| compound | symmetry | system | functional | remark | average volume per atom [Å3/atom] | experiment |
|---|---|---|---|---|---|---|
| Ca2YS3 | P-3m1 | - | r2SCAN meta-GGA | - | 22.2 | - |
| tetragonal F$_6$K$_3$Sc | No. 87 | - | r2SCAN meta-GGA | - | 17.2 | - |
| Y3Ir2AgIn3 | P-62m | at 2 GPa | r2SCAN meta-GGA | - | 21.4 | - |
| N2PU2 | P-3m1 | - | HSE06 hybrid DFT | doubtful | 16.5 | - |
| monoclinic Ag$_2$CaLa$_2$SrTe$_6$ | No. 6 | - | HSE06 hybrid DFT | - | 32.7 | - |
| monoclinic I$_6$NaTa | No. 12 | -2% (010) biaxial strain | r²SCAN+D3(BJ) | - | 37.7 | - |
| trigonal MnO$_6$RaTe | No. 149 | at 6 gigapascals | SCAN | - | 14.3 | - |
| Ba3FeTa2O9 | P-3m1 | -3% biaxial strain in the (0001) plane | DFT (PBEsol) | - | 12.9 | - |
| tetragonal C$_4$N$_4$PdZn | No. 132 | at 3 gigapascals | r2SCAN meta-GGA | - | 17.0 | - |
| triclinic Au$_6$TiY | No. 1 | - | r2SCAN meta-GGA | - | 18.3 | - |
| Ni5Ge | C2/m | -1% biaxial strain in the (100) plane | DFT (PBEsol) | - | 10.6 | - |
| monoclinic O$_9$PbSn$_4$ | No. 5 | - | HSE12s | - | 15.5 | - |
| tetragonal AsTeU | No. 129 | - | MS0 | - | 24.8 | volume = 25.36 Å³/atom (diffraction) |
| wurtzite CdTe | P63mc | - | vdW-DF3-opt2 | - | 35.3 | CdTe (F-43m): volume = 34.01 Å³/atom (diffraction) |
| trigonal Cr$_2$PdS$_6$ | No. 162 | at 2 gigapascals | DFT (PBEsol) | - | 15.8 | - |
| Zr2AuZn3 | R-3m | - | DFT (PBEsol) | - | 16.7 | - |
| hexagonal Ba$_3$MnO$_9$Ti$_2$ | No. 194 | - | PBE+U | - | 13.2 | - |
| trigonal nickel(II) oxide | No. 156 | - | r2SCAN meta-GGA | - | 11.0 | NiO (Fm-3m): volume = 9.11 Å³/atom (diffraction) |
| trigonal Ag$_8$CuIn$_3$ | No. 156 | - | HSE06 hybrid DFT | - | 19.1 | - |
| tetragonal Ba$_2$Li$_3$Se$_2$Te$_2$ | No. 139 | - | DFT (PBEsol) | - | 27.2 | - |
| orthorhombic hydrogen chloride | No. 62 | - | DFT-LDA | - | 15.1 | HCl (Cmc21): volume = 19.77 Å³/atom (diffraction) |
| triclinic C$_{16}$H$_{11}$BrO | No. 1 | - | HSE06+D3 | - | 10.6 | - |
| SnGe11Si2 | R3m | at 4 GPa | r2SCAN meta-GGA | - | 22.0 | - |
| monoclinic As$_4$Ga$_6$InSb$_3$ | No. 8 | - | r2SCAN meta-GGA | - | 26.1 | - |
| BaO | P63mc | - | DFT-LDA | - | 23.2 | - |
| monoclinic Sn$_2$SrZn$_2$ | No. 11 | - | DFT-LDA | - | 22.6 | - |
| Pd8Ag | I4/mmm | +1.2% biaxial strain in the (001) plane | SevenNet-l3i5 (machine-learned potential) | - | 15.8 | - |
| monoclinic C$_{14}$H$_8$Te$_2$ | No. 14 | - | r²SCAN+D3(BJ) | - | 12.9 | - |
| tetragonal Ga$_4$PtSr$_2$Zn$_3$ | No. 115 | - | r2SCAN meta-GGA | - | 20.1 | - |
| SC16 gallium(III) arsenide | - | uniaxially strained by -1.5% along [111] | HSE06 hybrid DFT | - | 20.9 | unstrained GaAs (F-43m): volume = 22.59 Å³/atom (diffraction) |
| Hf2C | Pnma | - | SevenNet-l3i5 (machine-learned potential) | - | 16.4 | - |
| orthorhombic AuFe$_8$ | No. 71 | AFM stacking of FM (001) layers | DFT (PBEsol) | doubtful: the cells may differ in a second way, such as a distortion that only some of them made, so their differences needn't come from the stated change | 11.0 | - |